DFT-r2SCAN gives the (10-10) facet of indium β-alumina (InAl11O17) (In (out of InAl6O3) termination above half a layer of O, Al6O3 (out of InAl6O3) and 2 O) an E_SS − E_V (filled surface states) of 0.51 eV, an offset of the empty surface band minimum below the bulk CBM of 0.92 eV and a mean of the two principal surface stresses (tension positive) of 0.2 N/m. r2SCAN+rVV10 with HSE06 band edges gives Sr on Cs's site in Cs2GeCl6 in Fm-3m (in the growth that favours it most) (remark: further charges may be stable) an E_form at the VBM (q = +1) of -1.52 eV and an E_form at the VBM (q = -1) of 4.29 eV. DFT-r2SCAN predicts that the neutral point defect Va_Se in parkerite-type Rh3Bi2Se2 (Se-rich) has an E_f (unrelaxed) of 2.75 eV and a ΔM_net of 0.0 μB. r2SCAN on a learned potential's paths gives Y migration by the vacancy mechanism in YRhZn in Cmcm (path: the easiest) an activation energy for migration of 1.27 eV. r2SCAN with HSE06 band edges predicts that the point defect S_O in Rh2O3(II)-type Al2O3 (Wyckoff 8d, x = 0.15, y = 0.39, z = 0.4, optimal growth conditions for forming this defect) (remark: further charges may be stable) has an E_form at the VBM (q = +4) of -2.73 eV, an E_form at the VBM (q = +3) of -0.97 eV, an E_form at the VBM (q = +2) of -0.52 eV, an E_form at the VBM (q = +1) of 1.36 eV and an E_form at the VBM (q = 0) of 3.41 eV. DFT-r2SCAN gives N on As's site next to S on As's site in zinc-blende GaAs in F-43m (remark: the host may rearrange around N_As–S_As(-1)) a metastable acceptor ionization energy (-1/0) of 1.00 eV. In experiments on the (100) surface of SnS (Pnma), the electron affinity is 3.78 eV (orthorhombic (GeS-type, Pnma), (100) face, photoemission plus optical absorption). r2SCAN+rVV10 gives the α-SnS (100) surface (Sn termination above S, from the bulk band edges) an E_vac − E_CBM of 3.60 eV. r2SCAN with HSE06 band edges gives the point defect Fe_Mg in ordered Mg0.5Zn0.5S in Pmc2_1 an E(0/+1) - E_VBM of 1.44 eV, a donor ionization energy (0/+1) of 2.44 eV, an acceptor ionization energy (-1/0) of 3.48 eV and an E_CBM - E(-1/0) of 0.40 eV. DFT-r2SCAN predicts that a randomly substituted solid solution of Ta2.25Nb0.75B2 in P4/mbm has a formation energy of -0.73 eV atom⁻¹. r2SCAN with HSE06 band edges predicts that interstitial Ta in ZrO2 in P42/nmc (in the growth that favours it most) (remark: further charges may be stable) has a formation energy for E_F in the middle of the band gap of 0.29 eV. DFT-r2SCAN predicts that a randomly substituted solid solution of TaNb (50% Nb) in Im-3m has an enthalpy of mixing of -3.1 meV/atom, a regular-solution coefficient of the mixing energy of -0.013 eV per shared site, a calculated density of 12.6 g/cm³ and an excess volume relative to Vegard's law of 0.1 %. DFT-r2SCAN predicts that the (100) surface of SmTl3 in Pm-3m (ending in SmTl over 2 Tl) has a work function of 3.30 eV.